{"formula": "Bi2Ge3O9", "sg": "P63/m", "xc": "revPBE+D3", "lattice constant a [Å]": 7.022, "lattice constant c [Å]": 9.980, "expt.": "a = 7.006, c = 9.786 Å (diffraction)"}
{"formula": "MgGa2S4", "sg": "C2/c", "xc": "PBE0", "static dielectric constant": 9}